Computed values

DFT (PBEsol) run on trigonal PtAsBr [P3m1, trigonal], 2D slab, 1-layer slab (remark: doubtful) finished: CBM depth below vacuum = 3.79 eV
DFT (PBEsol) run on tetragonal In4Ga3AlN8 [P-4, tetragonal], neutral gallium vacancy (site 2 of 2), 32 atoms per supercell, pure elements as reference finished: defect formation enthalpy ΔHf = 7.05 eV
DFT (PBE) run on tetragonal TaNiAl2 [I-4m2, tetragonal], (100) facet, 3.8 Å thick layer finished: work function = 4.02 eV
DFT (PBE) run on tetragonal HfZr2Ti2N5 [I4/mmm, tetragonal] finished: lattice constant a = 3.158 Å, unit cell dimension c = 22.40 Å, ρ_calc = 7.831 g cm⁻³, avg. NN distance rNN = 2.202 Å, closest atom–atom distance = 2.192 Å
DFT (PBEsol) run on orthorhombic GaAlAsBi [I212121, orthorhombic], silicon-on-gallium substitution, doped with 25% silicon and biaxially strained by +2% in the (001) plane (tetragonal {001}) finished: computed E_LUMO − E_HOMO = 0.000 eV
revPBE+D3(BJ) run on monoclinic GeSiO4 [P21, monoclinic], (001) facet, 21.1 Å thick layer finished: valence band maximum below the vacuum level = 7.95 eV
DFT (r2SCAN) run on hexagonal InS [P63/mmc, hexagonal] finished: computed bandgap = 1.25 eV [lab value: InS (β, orthorhombic, Pnnm): band gap = 2.07 eV (indirect)]
DFT (r2SCAN) run on Hf3ZrS8, sheet finished: formation enthalpy = -1.81 eV atom⁻¹
DFT (PBEsol) run on tetragonal CsAgF3 [I4/mcm, tetragonal] finished: formation enthalpy = -1.87 eV atom⁻¹
DFT (PBEsol) run on GaAl2Sb3 [Cm], (010) surface, 6.5 Å film finished: surface energy = 0.62 J m-2
GLLB-SC run on Ga2TeSe [P3m1] finished: computed minimum vertical band gap = 0.860 eV [lab value: GaTe0.5Se0.5 (alloy, monoclinic, C2/m): band gap = 1.8 eV (nanostructure, photoluminescence)]
DFT (PBE) run on CsCl-type RuSi [Pm-3m], (110) surface, 4.2 Å film finished: work function = 4.74 eV
LAK run on monoclinic Fe3Co2Ni3 [Pm, monoclinic] (remark: doubtful: it includes the strain energy of another functional's geometry) finished: enthalpy of mixing ΔH_mix from the Amm2 end members Fe3Co5 and Fe3Ni5 = -24.70 meV/atom
DFT (r2SCAN) run on tetragonal Fe2As [P4/nmm], (100) surface, 3.7 Å film (remark: doubtful: it includes the strain energy of another functional's geometry) finished: surface energy = 1.02 J m-2
PBE+D3(BJ) run on Pt3S2Se4 [C2/m], sheet, 2 layers finished: computed bandgap = 0.37 eV
HSE06@PBE run on nitratine (NaNO3) [R-3c] finished: computed largest spacing between adjacent energy levels near the Fermi level = 5.216 eV, computed E_LUMO − E_HOMO = 5.216 eV